{"formula": "zinc-blende BeS", "case": "at 3 GPa", "xc": "DFT-PBEsol", "V/N [A^3/atom]": 13.7}
{"formula": "TaMoRh6", "sg": "P-6m2", "xc": "DFT-r2SCAN", "V/N [A^3/atom]": 14.2}
{"formula": "Cu2InBSe4", "sg": "I-4", "xc": "DFT-r2SCAN", "V/N [A^3/atom]": 20.6}
{"formula": "CsK2Cu3As2", "sg": "R-3m", "case": "at 2 GPa", "xc": "PBEsol+D3", "V/N [A^3/atom]": 22.7}
{"formula": "Mg2Zn4Se4STe", "sg": "P1", "xc": "DFT-r2SCAN", "V/N [A^3/atom]": 24.3}
{"formula": "SrCO3", "sg": "Imm2", "xc": "r2SCAN+D3(BJ)", "V/N [A^3/atom]": 13.6, "measured": "SrCO3 (Pnma): volume 12.84 Å³/atom (diffraction)"}
{"formula": "ordered Mg0.5Cd0.5Te0.25S0.75", "sg": "Pm", "xc": "DFT-r2SCAN", "V/N [A^3/atom]": 27.5}
{"formula": "Ca4AsSeSCl", "sg": "I-4m2", "case": "+1% uniaxial strain along [100]", "xc": "r2SCAN+D3(BJ)-ATM", "V/N [A^3/atom]": 25.0}
{"formula": "AlGaSSe2", "sg": "R3m", "xc": "r2SCAN+D3(BJ)", "V/N [A^3/atom]": 21.8}
{"formula": "BaMg3La2", "sg": "P4/mmm", "case": "-1.5% uniaxial strain parallel to [110]", "xc": "DFT-PBEsol", "V/N [A^3/atom]": 32.4}
{"formula": "Hf2CrN", "sg": "P-3m1", "xc": "PET-OMat-S (machine-learned potential)", "V/N [A^3/atom]": 15.4}
{"formula": "Cs2KCu3As2", "sg": "R-3m", "xc": "DFT-r2SCAN", "V/N [A^3/atom]": 29.5}
{"formula": "MgZn2CdS2Se2", "sg": "Pm", "xc": "PBEsol+U", "V/N [A^3/atom]": 22.7}
{"formula": "ReB2-type RuB2", "sg": "P63/mmc", "case": "+2% uniaxial strain along [0001]", "xc": "DFT-HSE06", "V/N [A^3/atom]": 8.8, "measured": "unstrained RuB2 (Pmmn): volume 8.97 Å³/atom (diffraction)"}
{"formula": "AuGe2", "sg": "C2/c", "xc": "DFT-PBEsol", "V/N [A^3/atom]": 18.2}
{"formula": "ordered Cd0.375Hg0.25Zn0.375S", "sg": "P3m1", "case": "at 4.5 GPa", "xc": "r2SCAN+SOC", "V/N [A^3/atom]": 21.8}
{"formula": "BaCd2Ge2", "sg": "I4/mmm", "xc": "WC", "V/N [A^3/atom]": 24.3, "measured": "volume 25.03 Å³/atom (298 K, diffraction)"}
{"formula": "Nb5MoCN5", "sg": "P3m1", "xc": "PET-OMat-S (machine-learned potential)", "V/N [A^3/atom]": 11.1}
{"formula": "Cu4Ni", "sg": "C2/m", "xc": "SevenNet-l3i5 (machine-learned potential)", "V/N [A^3/atom]": 11.6}
{"formula": "HfTiMoCu", "sg": "F-43m", "xc": "DFT-r2SCAN", "V/N [A^3/atom]": 16.2}
{"formula": "Pt6AuSb", "sg": "Fm-3m", "xc": "SCAN+rVV10", "V/N [A^3/atom]": 15.6}
{"formula": "ordered Sn0.5Ge3.5C", "sg": "I-4m2", "xc": "r2SCAN+D3(BJ)", "V/N [A^3/atom]": 18.9}
{"formula": "Sc2SnSi3O11", "sg": "P1", "xc": "SevenNet-l3i5+D3(BJ) (machine-learned potential)", "V/N [A^3/atom]": 14.7}
{"formula": "BaRh2Sn", "sg": "R-3m", "xc": "SCAN+rVV10", "V/N [A^3/atom]": 24.9}